PBE0 run on beta-B2O3 [Cmc21, #36] finished: volume = 7.4 Å³ per atom [measured: B2O3 (P3121): volume = 9.05 Å³/atom (diffraction)]
r2SCAN run on N8Na2TaW5 [P3m1, #156] finished: total magnetic moment per atom = 0.00 Bohr magnetons per atom
r2SCAN run on beta-F3Y (101) surface finished: ionisation energy = 9.18 eV
r2SCAN+U run on O20SiV7 [P-1, #2] finished: theoretical band-gap energy = 0.73 eV
r2SCAN run on Co2RuW [Cmcm, #63] finished: volume = 12.4 Å³ per atom
r2SCAN run on Al5BeLi4Mg4NaTe20Zn5 [I-4, #82] finished: calculated density = 4.33 g/cm³, decomposition energy (negative if stable) = 24 meV per atom, cohesion energy = 3.00 eV atom⁻¹
r2SCAN+rVV10 run on CuMg2RhSb2 [P-4m2, #115] finished: calculated density = 6.48 g/cm³, cohesion energy = 3.64 eV atom⁻¹, D(E_F) = 0.352 per eV per atom
the study of doping limits (r2SCAN+rVV10, against HSE06's band edges) run on I2TeW2 [Cmcm, #63] finished: lowest Fermi level attainable by p-type doping, referenced to the VBM = -1.01 eV, depth of the n-type pinning level below the bottom of the conduction band = 1.01 eV
r2SCAN run on AlLaN2 [P212121, #19] finished: volume = 13.9 Å³ per atom
r2SCAN+rVV10 run on B3FN2O [P21, #4] finished: formation enthalpy = -1.98 eV atom⁻¹
rev-vdW-DF2 run on AlSbTe3 [P-3m1, #164] finished: formation enthalpy = -0.21 eV atom⁻¹
r2SCAN run on Cd2Os2Zr3 [I4/mmm, #139] finished: bulk modulus K = 124 GPa
r2SCAN+rVV10 run on Nd3SiTe2 [Immm] (remark: 4f levels left out) finished: theoretical band-gap energy = 0.00 eV
r2SCAN run on GaPtSi (01-12) surface [R-3m, #166] finished: specific surface energy = 1.01 J/m^2
r2SCAN+rVV10 run on Li4Ca3Ge2N6 [C2/m] finished: bulk modulus K = 102 GPa
r2SCAN run on Ca3O12Sc2Si3 garnet finished: calculated density = 3.52 g/cm³, decomposition energy (negative if stable) = -41 meV per atom, cohesion energy = 6.58 eV atom⁻¹